Computed values

compound	symmetry	system	experimental value	method	remark	top zone-centre optical mode [cm⁻¹]
Au$_4$C$_3$	R-3m	-	-	PET-MAD-S 1.6 (machine-learned potential)	without LO-TO splitting	493
AsMgPSn	R3m	-	-	PET-MAD-S 1.6 (machine-learned potential)	without LO-TO splitting	331
ordered Cd$_{0.5}$Zn$_{0.5}$Te	P3m1	-1% [11-20] uniaxial strain	-	MACE-MPA-0 (machine-learned potential)	without LO-TO splitting	156
B4NP3	R3m	-	-	GFN1-xTB (tight binding)	without LO-TO splitting	933
CdEuHgPd	F-43m	-	-	MACE-MPA-0 (machine-learned potential)	without LO-TO splitting	98
GaAlSe3	R-3	-	-	LDA	without LO-TO splitting	322
BaBrI	F-43m	-	-	MACE-MPA-0+D3(BJ) (machine-learned potential)	without LO-TO splitting	89
CaMgOS	Pmmm	-	-	MACE-MPA-0 (machine-learned potential)	without LO-TO splitting	552
ordered ZnSe$_{0.5}$Te$_{0.5}$	P3m1	+1.5% (11-20) biaxial strain, out-of-plane dimension fixed	-	Stillinger-Weber (force field)	without LO-TO splitting	306
Pb$_3$Se$_2$Te	P-3m1	-1.5% equibiaxial strain in (0001)	-	PBEsol	without LO-TO splitting	146
θ-Al$_2$O$_3$	-	+0.5% [010] uniaxial strain	unstrained Al2O3 (corundum, R-3c): highest zone-centre phonon = 751 cm⁻¹ (ceramic, Raman backscattering)	PET-OMAD-S (machine-learned potential)	without LO-TO splitting	809
tetragonal spinel O$_4$V$_2$Zn	-	-	-	PET-OMat-S (machine-learned potential)	doubtful; without LO-TO splitting	634
Hg$_2$PbS$_2$Se	P3m1	-	-	PET-MAD-S 1.6 (machine-learned potential)	without LO-TO splitting	265
ordered Sn$_{0.5}$Si$_{0.5}$O$_2$	Pnc2	-	-	MACE-MPA-0 (machine-learned potential)	without LO-TO splitting	789
AlAs$_2$In$_2$P$_5$	R3m	-	-	GFN1-xTB (tight binding)	without LO-TO splitting	438
ordered P$_2$Se$_{0.5}$S$_{2.5}$	Cm	-	-	PBE+D3(BJ)	without LO-TO splitting	443
LaHfPt2	Amm2	-	-	PET-OMAD-S (machine-learned potential)	without LO-TO splitting	153
ordered CdS$_{0.5}$Se$_{0.5}$	P-4m2	same cell size and shape as Hg$_2$SSe	-	PBEsol	without LO-TO splitting	239
B2 MgAg	Pm-3m	-0.75% biaxial strain in the (111) plane	-	vdW-DF-C09	without LO-TO splitting	233
α-CTa$_2$	-	-0.5% equibiaxial strain in (0001)	-	PET-MAD-S 1.6 (machine-learned potential)	without LO-TO splitting	610
orthorhombic Se$_2$Si	-	-1.5% equibiaxial strain in (100)	unstrained Se2Si (bulk chain structure of edge-sharing tetrahedra, Ibam): highest zone-centre phonon = 515 cm⁻¹ (Raman)	rev-vdW-DF2	without LO-TO splitting	490
wurtzite InP	P6$_3$mc	+1% [0001] uniaxial strain	unstrained InP (zinc blende (B3), F-43m): highest zone-centre phonon = 306.9 cm⁻¹ (confocal micro-Raman)	r²SCAN	without LO-TO splitting	327
PPbSY	P4/mmm	-4.5% (001) biaxial strain, out-of-plane dimension fixed	-	PBE	without LO-TO splitting	273
N$_5$NbTi$_4$	I4/m	-	-	PET-OMat-S (machine-learned potential)	without LO-TO splitting	574